Calculated properties

Task: estimate the SevenNet-l3i5 (machine-learned potential) result for Al2TaZr3C2 (space group No. 164).
Answer: bulk modulus 133 GPa

Q: What does PBEsol give for CuLi7 (space group No. 47) (remark: without LO-TO splitting)?
A: The highest zone-center phonon is 390 cm-1.

Task: estimate the r²SCAN0 result for Ag6Si2O7 (space group No. 13) (ε_[010] = +3%, uniaxial).
Answer: onset of strong absorption (10 per μm) 3.719 eV, reflectance at 589 nm 12.48 %, refractive index at 589 nm 2.093, extinction coefficient at 589 nm 0.000, refractive index at 193 nm 2.112 and extinction coefficient at 193 nm 0.689

Task: estimate the LDA result for SnIr2B2 (space group No. 139).
Answer: density of states within about 0.2 eV of the Fermi level 0.315 states/eV per atom

Task: estimate the evGW0@r²SCAN result for TiZrCa2O6 (space group No. 123).
Answer: theoretical smallest direct gap 4.446 eV

Q: What does r2SCAN give for AlAuCu2 (space group No. 123)?
A: The elastic constant C44 is 84.82 GPa.

Task: estimate the PBEsol result for Ba3NiO4 (space group R-3c).
Answer: largest spin moment on one atom 1.244 μB

Q: What does PET-OMAD-S (machine-learned potential) give for InRh6Ir (space group No. 123) (ε_[001] = +3%, uniaxial)?
A: The energy relative to the unstrained cell is 9.735 meV/atom and the uniaxial stress, positive in tension is 7.326 GPa.

Task: estimate the rVV10 result for C20H12As4S4 (space group No. 15).
Answer: hole mass (harmonic mean over directions) 3.575 m_e, shear modulus (Hill average) 4.61 GPa, Young's modulus (Hill average) 12.20 GPa and Poisson's ratio (Hill average) 0.322

Q: What does LDA give for TlCaSbBr6 (space group P312)?
A: The hole mass (harmonic mean over directions) is 1.282 m_e.

Task: estimate the r2SCAN result for Pd2AuCuSn4 (space group P-31m).
Answer: volume 20 Å³/atom

Q: What does vdW-DF2 give for Sn3CdMg2O6 (space group No. 8) (shear strain of +6.75% between the [100] and [010] directions)?
A: The hole mass (harmonic mean over directions) is 0.944 m_e, the energy relative to the unstrained cell is 2.058 meV/atom and the shear stress is 0.512 GPa.

Task: estimate the PBEsol result for SnIrTiLi (space group No. 216).
Answer: static dielectric constant 32

Q: What does LDA give for Al2SrBaF10 (space group No. 5) (lattice fixed to that of BaSrGa2F10) (remark: doubtful)?
A: The hole mass (harmonic mean over directions) is 6.872 m_e.

Experimentally, unstrained AlNi3 (cubic Cu3Au type (L1_2), Pm-3m) has an ordered moment of 0.075 μB (for Ni, magnetisation).
Task: estimate the AM05 result for γ′-AlNi3 (space group No. 221) (biaxially strained by +1% in the (001) plane).
Answer: density of states within about 0.2 eV of the Fermi level 0.948 states/eV per atom, mean Fermi velocity 2.314 10⁵ m/s, spin polarisation near the Fermi level -37.08 % and largest spin moment on one atom 0.243 μB

Q: What does r2SCAN give for ErMoN2 (space group R-3m) (remark: not the ground state; doubtful: the cell isn't fully relaxed)?
A: The density of states within about 0.2 eV of the Fermi level is 1.069 states/eV per atom, the mean Fermi velocity is 1.661 10⁵ m/s, the spin polarisation near the Fermi level is -67.11 % and the largest spin moment on one atom is 2.677 μB.

Q: What does PET-OMat-S (machine-learned potential) give for CrHf4C2Te (space group No. 187)?
A: The volume is 17 Å³/atom.

Q: What does PBEsol give for Hg2MgPb3Te6 (space group No. 65) (at 8 GPa)?
A: The density of states within about 0.4 eV of the Fermi level is 0.264 states/eV per atom.

Q: What does r2SCAN give for ordered ZnS0.6Se0.4 (space group No. 160)?
A: The lattice constant a is 3.885 Å, the lattice constant c is 47.72 Å, the density is 4.641 g/cm³, the mean distance to the nearest neighbour is 2.361 Å, the shortest distance from Se to its first shell of neighbours is 2.414 Å and the longest distance from Se to its first shell of neighbours is 2.459 Å.

Q: What does PBEsol give for La4NiPt3Sn2 (space group Cm) (-1% biaxial strain in the (010) plane)?
A: The volume is 24 Å³/atom.

When C8H8ClNO6 (P-1) at ambient pressure is measured, the volume is 10.37 Å³/atom (223 K, diffraction).
Task: estimate the r²SCAN+D3(BJ) result for C8H8ClNO6 (space group P-1) (at 4 GPa).
Answer: volume 8 Å³/atom

Q: What does evGW0@PBEsol give for CSe2 (space group No. 205) (at 1 GPa)?
A: The theoretical band gap is 4.0 eV.

Task: estimate the PBE+U result for HgEuGe (space group No. 44).
Answer: volume 26 Å³/atom

Task: estimate the PBEsol result for Ga5Pt2 (space group No. 166).
Answer: lowest optical phonon at the zone centre (negative if imaginary) 55.18 cm⁻¹